* TaNb3As4 (P21/m), at 3 GPa: PET-OMat-S (machine-learned potential) volume 18.1 Å^3/atom
* tetragonal Tl₃SeO₄F (I4/mcm, #140), +1.2% uniaxial strain along [001]: DFT-PBEsol electron effective mass 0.52 m₀
* trigonal MgCd₂HgSe₄ (P3m1, #156): DFT-PBEsol ΔEf -0.63 eV/atom
* trigonal Ta₂Mo₂S₇Te (P3m1, #156), -0.5% uniaxial strain along [1-100]: HSE06+D3(BJ) DOS near EF (about ±0.4 eV) 0.270 states/eV per atom
* CdI2-type SiS₂: HSE12s (remark: doubtful: it includes the strain energy of another functional's geometry) ΔE relative to P6322 -167.8 meV per atom
* tetragonal Mg₃SnSe₄ (I-42m, #121): PET-OMat-S (machine-learned potential) (remark: without LO-TO splitting) top zone-centre optical mode 272 cm^-1
* cubic Cu₃IrCd₈ (Pm-3m, #221): HISS DOS near EF (about ±0.4 eV) 0.333 states/eV per atom
* Mo17O47 (P2/m): MACE-MPA-0 (machine-learned potential) lowest ω_opt(Γ) (< 0 if imaginary) -163.7 cm^-1
* hexagonal Hf₂Ti₂Al₃ (P6/mmm, #191), -1.5% uniaxial strain along [1-100]: DFT-r2SCAN volume 17.4 Å^3/atom
* orthorhombic CsAgPdSe₂ (Imm2, #44): DFT-HSE06 electron effective mass 0.31 m₀
* rhombohedral VGaO₃ (R3c, #161): MACE-MPA-0 (machine-learned potential) (remark: without LO-TO splitting) top zone-centre optical mode 717 cm^-1
* tetragonal Hg₄AgAl₃ (P4/mmm, #123): LDA (VWN) theoretical band-gap energy 0.00 eV
* rhombohedral HfNb₃O₈ (R-3m, #166), +2% biaxial strain in the (0001) plane, other dimensions held: PBEsol+DMFT theoretical band-gap energy 0.00 eV
* L12 CoPt₃, -1% biaxial strain in the (110) plane: DFT-r2SCAN (remark: doubtful: the cells may be in different spin or electronic states, so their differences needn't come from the stated change) volume 14.4 Å^3/atom; vs expt.: unstrained CoPt3 (Pm-3m): volume 14.06 Å³/atom (diffraction)
* tetragonal FrCsPtH₂ (I4mm, #107): DFT-r2SCAN theoretical band-gap energy 1.65 eV
* monoclinic ordered RuAs₁.₅P₀.₅ (Pm, #6), -2.4% biaxial strain in the (001) plane: PET-OMAD-S (machine-learned potential) volume 15.5 Å^3/atom
* rhombohedral BaVF₆ (R-3, #148): GAM (remark: doubtful) volume 14.7 Å^3/atom
* Pb3MnBi2O9 (P-3m1): DFT-HSE06 theoretical band-gap energy 0.00 eV
* Mo3Al2 (P4/mbm): PET-OMat-S (machine-learned potential) ΔEf 0.02 eV/atom
* monoclinic Al₂S₃ (C2/c, #15): DFT-r2SCAN theoretical band-gap energy 1.31 eV; vs expt.: Al2S3 (α, P61): band gap 4.1 eV (300 K)
* rhombohedral Sc₂FeCo₃ (R-3m, #166): DFT (LDA) (remark: doubtful) transverse elastic wave velocity in the polycrystal 3.216 km s⁻¹, Debye temperature ΘD from the average sound velocity 462.3 K
* rhombohedral W₃VCrN₅ (R3m, #160): DFT-HSE06 (remark: not the ground state) volume 9.6 Å^3/atom
* Ti2SiGeO8 (I-4m2): MACE-MPA-0+D3(BJ) (machine-learned potential) (remark: without LO-TO splitting) top zone-centre optical mode 939 cm^-1
* cubic Ca₃CoO (Pm-3m, #221), spins parallel: DFT-r2SCAN volume 21.6 Å^3/atom